Calculated properties

We ran PBE+U on KNaFeF5 (C2/m, no. 12) and found that its maximum spin magnetic moment on a single atom is 4.410 Bohr magnetons.
We ran MACE-MPA-0 (machine-learned potential) on cubic SrTiO3 (biaxial ε_∥ = -3%, (001) plane) and found that its strain energy is 26.57 meV/atom and its average in-plane normal stress (+ tensile, − compressive) is -12.30 GPa.
When In2PAs (P-4m2, no. 115) (biaxial ε_∥ = -1.2%, (001) plane) is calculated with GW (G₀W₀@PBE), the calculated min. direct gap is 0.618 eV.
When LaSb3O9 (C222_1, no. 20) is calculated with DFT (PBEsol) (remark: doubtful), the reciprocal of the direction-averaged inverse hole effective mass is 3.689 m_0.
We ran DFT (PBE) on Lu2GaScO6 (P-6m2) (+1.5% shear strain between [11-20] and [1-100]) and found that its calculated band gap is 2.96 eV.
When HfZr2S6 (P-3m1, no. 164) is calculated with DFT (PBEsol), the lowest zone-center optical phonon frequency (negative if imaginary) is 38.85 cm-1.
When HfZr2NbO8 (P2/m, no. 10) is calculated with rSCAN (remark: doubtful), the density of states within about 0.4 eV of the Fermi energy is 0.334 states/eV per atom.
We ran GW (G₀W₀@PBE) on CuAu-I GaAlAs2 and found that its calculated min. direct gap is 1.944 eV.
We ran DFT (PBEsol) on a two-dimensional crystal of P (uniaxially strained by -0.8% along a shortest lattice vector) and found that its IP is 4.96 eV.
When α-quartz GeO2 (P3_221, no. 154) is calculated with DFT (PBEsol) (remark: doubtful), the average distance from each atom to its closest neighbor is 1.752 Å and the ⟨d⟩ from the Ge site to its 4 NNs is 1.755 Å.
We ran r2SCAN+rVV10 on MnZnTe2 (R3m, no. 160) (remark: not the ground state) and found that its net magnetization is 1.25 μB per atom.
We ran DFT (PBEsol) on DyNiSb (F-43m, no. 216) and found that its net magnetization is 1.66 μB per atom.
When LaCo3B4O12 (R32, no. 155) (ε_biax = +3% in the (0001) plane, all other strains zero) is calculated with SevenNet-l3i5 (machine-learned potential), the strain energy is 18.14 meV/atom and the average in-plane normal stress (+ tensile, − compressive) is 9.083 GPa.
We ran DFT (PBEsol) on RuNiAl2 (P4/mmm, no. 123) (under uniaxial strain of -1.5% in the [100] direction) and found that its density of states within about 0.2 eV of the Fermi energy is 0.350 states/eV per atom, its average band velocity magnitude at E_F is 5.309 10⁵ m/s, its strain energy is 1.859 meV/atom and its applied uniaxial stress (σ > 0 for tension) is -3.413 GPa.
When Pb2ZrHfO6 (R3m, no. 160) (under uniaxial strain of +1.6% in the [0001] direction) is calculated with DFT (r2SCAN), the reciprocal of the direction-averaged inverse hole effective mass is 0.906 m_0, the strain energy is 1.707 meV/atom and the applied uniaxial stress (σ > 0 for tension) is 2.592 GPa.
We ran DFT (PBE) on ZrHfO4 (P-4m2, no. 115) and found that its C11 is 350.6 GPa, its C12 is 220.6 GPa, its C13 is 55.07 GPa, its C33 is 264.1 GPa and its C44 is -2.77 GPa.
When IrPt2NiSi4 (Pm, no. 6) is calculated with MACE-MPA-0 (machine-learned potential), the formation energy is -0.64 eV atom⁻¹.
In the lab, Mo2C (Pbcn) shows a formation enthalpy of -52.3 kJ/mol (orthorhombic, 298 K). We ran PET-OMat-S (machine-learned potential) on Mo2C (Pbcn) and found that its formation energy is -0.18 eV atom⁻¹.
We ran DFT (PBE) on La3Co4Ge4 (Immm, no. 71) and found that its net magnetization is 0.00 μB per atom.
When Li5MoNAs2 (P4/mmm) is calculated with MACE-MPA-0 (machine-learned potential), the C44 is 36.02 GPa, the Poisson's ratio (Voigt–Reuss–Hill average) is 0.254, the longitudinal sound speed in the polycrystalline material is 5.299 km s⁻¹, the transverse wave speed c_T in a polycrystalline solid is 3.045 km s⁻¹ and the θ_D^el is 418.7 K.
When ErNbO4 (I-4m2, no. 119) (biaxial ε_∥ = +3%, (001) plane) is calculated with DFT (PBEsol) (remark: doubtful), the density of states within about 0.2 eV of the Fermi energy is 1.058 states/eV per atom and the strain energy is 20.93 meV/atom.
When Ca3BiPO8 (R3m) is calculated with SevenNet-0 (machine-learned potential), the formation energy is -2.22 eV atom⁻¹.
We ran DFT (PBEsol) on GeSi2 (P-3m1) and found that its unit-cell edge length a is 3.894 Å, its c is 9.521 Å, its ρ_calc is 3.422 g/cc, its average distance from each atom to its closest neighbor is 2.362 Å, its shortest Si–X distance (X in the first shell) is 2.349 Å and its longest Si–neighbour distance in the first coordination sphere is 2.388 Å.
When Y2CoAsO7 (Imma, no. 74) is calculated with PBE+U, the net magnetization is 0.00 μB per atom.
We ran DFT (PBEsol) on MgZn3S2Te2 (P3m1, no. 156) (remark: doubtful: it includes the strain energy of another functional's geometry) and found that its formation energy is -0.70 eV atom⁻¹.
We ran PBE+D3 on Cs2BaPbCl6 (P4/mmm) and found that its effective mass of electrons is 0.38 m_0.
When Ba2YFe4O8 (Cmmm, no. 65) is calculated with PBE+U, the net magnetization is 0.07 μB per atom.
Experiment gives HfO2 (P21/c) a = 5.117, b = 5.175, c = 5.291 Å (on the paper's own axes) and a density of 10.3 g/cm³ (monoclinic, powder). When monoclinic HfO2 (P2_1/c, no. 14) is calculated with DFT (LDA), the unit-cell edge length a is 5.037 Å, the cell parameter along the b axis is 5.128 Å, the c is 5.198 Å, the ρ_calc is 10.56 g/cc, the average distance from each atom to its closest neighbor is 2.054 Å and the lattice parameter β (conventional cell) is 99.59 °.
We ran SevenNet-l3i5 (machine-learned potential) on Sr2RuO2S2 (Imm2) (+2% biaxial strain in the (001) plane) and found that its strain energy is 6.575 meV/atom and its average in-plane normal stress (+ tensile, − compressive) is 2.542 GPa.
When Fe7Ni (Im-3m) (+1.6% biaxial strain in the (111) plane) is calculated with RPBE, the net magnetization is 2.37 μB per atom.
We ran DFT (PBEsol) on In2YAlN4 (Pm) (remark: doubtful) and found that its static ε_r is 13.2.
When Ir4CdAlB4 (C2/m, no. 12) is calculated with DFT (PBEsol), the density of states within about 0.2 eV of the Fermi energy is 0.239 states/eV per atom.